Calculated properties

LDA gives Ti4CN3 (No. 65) (+1% isotropic strain within the (001) plane) a DOS within ~0.2 eV of EF of 0.344 states/eV per atom, a ΔE vs. the undeformed cell of 3.740 meV per atom and a mean in-plane stress σ∥ (positive = tensile) of 6.433 GPa.
TPSS gives hcp hafnium a DOS within ~0.2 eV of EF of 0.785 states/eV per atom and an average Fermi velocity of 4.020 10⁵ m/s.
r²SCAN gives Ti3PtSi4 (No. 6) a DOS within ~0.2 eV of EF of 0.559 states/eV per atom.
LAK predicts that Ge5Sn (No. 156) (remark: doubtful) has a DOS within ~0.2 eV of EF of 0.023 states/eV per atom.
GGA-PBE predicts that Si4GeSn3 (Cm) (+2.4% biaxial strain in the (001) plane) has a DOS within ~0.2 eV of EF of 0.041 states/eV per atom, a ΔE vs. the undeformed cell of 9.103 meV per atom and a mean in-plane stress σ∥ (positive = tensile) of 2.261 GPa.
revPBE predicts that NbPtAl2 (No. 119) has a DOS within ~0.2 eV of EF of 0.794 states/eV per atom and an average Fermi velocity of 3.267 10⁵ m/s.
GGA-PBE predicts that double perovskite Ba2CoWO6 (-1.5% isotropic strain within the (001) plane) has a DOS within ~0.2 eV of EF of 0.434 states/eV per atom, a spin polarization P close to the Fermi level of -99.76 % and a maximum site-projected spin moment of 2.562 μB. Experiment gives Ba2CoWO6 (Fm-3m) an ordered moment of 2 μB (for Co, at 2 K, by neutron diffraction, on a powder).
GGA-PBEsol predicts that CoFe (Amm2) has a DOS within ~0.2 eV of EF of 0.936 states/eV per atom, a spin polarization P close to the Fermi level of -60.81 % and a maximum site-projected spin moment of 2.607 μB. Experiment gives Fe0.5Co0.5 (alloy) an ordered moment of 2.9 μB (for Fe, neutron diffraction).
rev-vdW-DF2 predicts that IrPt3 (No. 123) has a DOS within ~0.2 eV of EF of 1.655 states/eV per atom.
PBE+D3(BJ) gives beta-tin (-2.4% [110] uniaxial strain) a DOS within ~0.2 eV of EF of 0.467 states/eV per atom, an average Fermi velocity of 12.84 10⁵ m/s, a ΔE vs. the undeformed cell of 3.817 meV per atom and a tension-positive uniaxial stress of -1.794 GPa.
GGA-PBE gives Fe2OTe (No. 166) (remark: not the ground state) a DOS within ~0.2 eV of EF of 0.747 states/eV per atom, an average Fermi velocity of 2.795 10⁵ m/s, a spin polarization P close to the Fermi level of -48.55 % and a maximum site-projected spin moment of 2.851 μB.
SCAN predicts that Sc6NiTe2 (No. 189) has a DOS within ~0.2 eV of EF of 1.142 states/eV per atom.